First-principles data

Pb2BiTaO6 in Pmm2 by HSE06@PBE → calculated energy band gap 2.33 eV
zinc-blende BP in F-43m, +1.5% biaxial strain in the (001) plane by GW (G0W0@PBEsol) → calculated energy band gap 1.64 eV; vs experiment: unstrained BP (adamantine, F-43m): band gap 2.0 eV (300 K)
Co2NiGe2 in P3m1 by DFT (PBE) → calculated energy band gap 0.00 eV
GaInN2 in P3m1, -1.2% isotropic strain within the (0001) plane by HSE06@PBE → calculated energy band gap 1.23 eV; vs experiment: In0.5Ga0.5N (alloy, wurtzite, P63mc): band gap 1.75 eV (film, 295 K, optical absorption)
TiO2-II in Pbcn, -0.5% uniaxial strain along [001] by r2SCAN0 → calculated energy band gap 5.30 eV; vs experiment: TiO2 (Pbcn): band gap 3.18 eV (powder, nanostructure, valence-loss EELS and UV-VIS diffuse reflectance)
alpha-AlLiO2, [0001] axis strained uniaxially by -1% by HSE06@PBE → calculated energy band gap 8.05 eV
Ca3GeS in Imma, -4.5% uniaxial strain along [010] by HSE06@PBE → calculated energy band gap 0.91 eV
WCa2TeO8 in I-4 by HSE06@PBE → calculated energy band gap 4.79 eV